simple cubic Sb
functional: GGA-PBE
volume: 30 Å³/atom
expt.: volume 31.55 Å³/atom (diffraction)

α-Si3N4 [P31c], +1% biaxial strain in the (0001) plane
functional: LDA
volume: 11 Å³/atom
expt.: unstrained Si3N4 (P31c): volume 10.49 Å³/atom (diffraction)